crystal, space group, theory, remark, result, expt.
Sc3Mg2In, P-3m1, DFT-r2SCAN, -, E_form -0.25 eV/atom, -
Li4P2S6, "P-31m, no. 162", HSE06+D3, -, atomic volume 16.2 A^3/atom, "Li4P2S6 (P321): volume = 17.53 Å³/atom (298 K, diffraction)"
FHgO3S, "P-1, no. 2", r2SCAN+D4, -, atomic volume 15.4 A^3/atom, -
NaO6SbW, "R3, no. 146", DFT-r2SCAN, -, E_form -1.96 eV/atom, -
CaF7LaPb, "Imm2, no. 44", "PET-MAD, Reuss's bound at 300 K (on a structure that the potential relaxed and DFT didn't)", -, Reuss-averaged bulk modulus BR at 300 K (ML potential) 83 GPa, -
InSnTe2, "I41/amd, no. 141", DFT-r2SCAN, -, E_form -0.31 eV/atom, -
Ac4BrSb3, "Pm-3m, no. 221", DFT-r2SCAN, -, "electrical resistivity due to phonon scattering at 300 K in the direction of highest conductivity, calculated with r²SCAN 39.79 μΩ cm; ratio of the largest to the smallest principal resistivity calculated with r2SCAN 1; r2SCAN electron-phonon resistivity at 77 K in the Ziman approximation 8.84 μΩ cm; r2SCAN phonon-limited TCR at 300 K 0.34 % per K; Drude relaxation time at 300 K (r2SCAN) 10.2 fs; unscreened plasma frequency ωp from the r²SCAN functional 3.47 eV", -
B2 AuMg, -, DFT-r2SCAN, -, atomic volume 17.5 A^3/atom, volume = 17.48 Å³/atom (diffraction)
HMoO6V, "P1, no. 1", DFT-HSE06, -, calculated minimum vertical gap between the valence and conduction bands 3.56 eV, -
IInO, "Pmmn, no. 59", DFT-r2SCAN, -, "electron DOS mass 0.23 m_e; minimum directional electron effective mass 0.20 m_e; heaviest principal electron mass 0.29 m_e; energy of the next band above the CBM at the same k-point, relative to the CBM 2.23 eV; hole density-of-states effective mass 3.58 m_e; hole effective mass in the lightest direction 0.39 m_e", -
Mg2O10RbTa3, "P4/mmm, no. 123", DFT-HSE06, -, net magnetization 0.00 Bohr magnetons per atom, -
MgZr3Fe8, P-4m2, DFT-r2SCAN, -, E_form -0.13 eV/atom, -
Na2PtS2, Cmc21, DFT-HSE06, -, calculated minimum vertical gap between the valence and conduction bands 2.82 eV; calculated density 5.02 g/cm3; decomposition energy ΔEd (compound minus competing phases) -41 meV/atom, -
Al2FeZr6, "P-62m, no. 189", "PBEsol, Reuss's bound at 300 K", -, Reuss lower bound on the bulk modulus at T = 300 K from GGA-PBEsol 108 GPa, -
C2Cl2N2S2Zr, "P-1, no. 2", "r2SCAN, of the electrons alone", -, double refraction 0.655; optical refractive index 1.993, -
HLiO6V2, "P2/c, no. 13", r2SCAN+rVV10, -, E_form -2.26 eV/atom, -
CdCl, "Immm, no. 71", r2SCAN+rVV10, without LO-TO splitting, highest phonon wavenumber at q = 0 (without LO–TO splitting) 229 cm^-1, -
Se3Zr2, "R-3m, no. 166", "r2SCAN+D4, from the optical spectrum", -, free-carrier plasma energy 2.75 eV, -
Rh3SiY2, "R-3m, no. 166", isotropic Eliashberg theory in PBEsol, -, superconducting transition temperature from isotropic Eliashberg theory 0.6 K, -
GeNaO5Ta, "C2/c, no. 15", r2SCAN+rVV10, -, calculated density 5.86 g/cm3; decomposition energy ΔEd (compound minus competing phases) 11 meV/atom; E_coh 6.01 eV/atom, -
CsNbPt, P4/nmm, DFT-r2SCAN, -, "hyperbolic bandwidth 0.54 eV; C* 5; lightness index L* 68; a* (+ red, − green) -5; b* component in CIE L*a*b* color space 1; minimum plasma frequency over polarization directions 0.53 eV", -
AuNa2Sb, "Cmcm, no. 63", r2SCAN+rVV10, -, "electron DOS mass 0.40 m_e; minimum directional electron effective mass 0.10 m_e; heaviest principal electron mass 0.85 m_e; energy of the next band above the CBM at the same k-point, relative to the CBM 0.25 eV; hole density-of-states effective mass 0.85 m_e; hole effective mass in the lightest direction 0.15 m_e", -
CdGeO5Si, "C2/c, no. 15", DFT-r2SCAN, -, electron effective mass m* 0.34 m_e, -
SrPtP2, P2/m, PET-OMAD, -, isochore slope dP/dT at 300 K computed with a machine-learned force field 2.17 MPa/K, -